Rb2AgCl3F (Immm) / r2SCAN+rVV10 / theoretical bandgap: 0.00 eV
FrRb2Au3Sb2 (R-3m) / HSE / theoretical bandgap: 1.47 eV
SrCrF4 (I4/mcm) / GW (G₀W₀@r2SCAN) / theoretical bandgap: 5.54 eV
BaSr5As4 (C2/m) / r2SCAN+rVV10 / theoretical bandgap: 0.18 eV
C10H6Cl6CuN2 (C2/c) / HSE / theoretical bandgap: 3.21 eV
Gd4OsCl4 (C2/c) / r2SCAN+rVV10 / theoretical bandgap: 0.66 eV
Mg6Pd5In (Immm) / r²SCAN / theoretical bandgap: 0.00 eV
Eu2NiH6 (I4/mmm) / HSE / theoretical bandgap: 0.00 eV
RbCoSbF6 (P3) / HSE / theoretical bandgap: 4.78 eV
K3SmDy2S6 (C2/m) / HSE (remark: 4f levels left out) / theoretical bandgap: 3.19 eV
LiGdW2O8 (P2/c) / HSE / theoretical bandgap: 5.13 eV
Tl2Sr(SeO3)2 (C2/m) / HSE / theoretical bandgap: 3.34 eV
RbLi3Np2S6 (C2/m) / HSE / theoretical bandgap: 2.07 eV
K3Sr2PaTe6 (C2/m) / HSE / theoretical bandgap: 2.35 eV
TlNi(BO3)2 (R-3) / HSE / theoretical bandgap: 1.71 eV
Rb3AsSe16 (Fd-3) / HSE / theoretical bandgap: 1.78 eV
Ra2SrPuO6 (P2_1/c) / HSE / theoretical bandgap: 2.83 eV
Cu2MnCl6 (P21/c) / HSE / theoretical bandgap: 1.58 eV
C10H18CoN2O8 (P2_1/c) / HSE / theoretical bandgap: 4.00 eV
Mg3HfTi2N6 (C2/m) / HSE / theoretical bandgap: 1.51 eV
ZrTi2Mn9 (C2/m) / r²SCAN / theoretical bandgap: 0.00 eV
BiTeI (P6_3mc) / HSE / theoretical bandgap: 1.71 eV; vs observed: BiTeI (trigonal layered ambient-pressure phase, P3m1): band gap 0.38 eV
La5NiIn2 (Pbam) / r²SCAN / theoretical bandgap: 0.00 eV
Ca2FeN2 (C2/m) / r²SCAN / theoretical bandgap: 0.64 eV
SrGdCrO4 (I4mm) / HSE / theoretical bandgap: 4.07 eV
TlCuRhCl6 (C2) / HSE / theoretical bandgap: 1.95 eV
C11H8N4O7 (P-1) / HSE / theoretical bandgap: 2.75 eV
Mg2Pd4Al3 (C2/m) / r²SCAN / theoretical bandgap: 0.00 eV
Cu3Al14S24 (Cm) / HSE / theoretical bandgap: 0.23 eV
GeSiS4 (I-4) / HSE / theoretical bandgap: 3.58 eV
YCo4Au3O12 (Im-3) / HSE / theoretical bandgap: 2.80 eV
NaPdNpSe3 (P2_1/m) / HSE / theoretical bandgap: 0.00 eV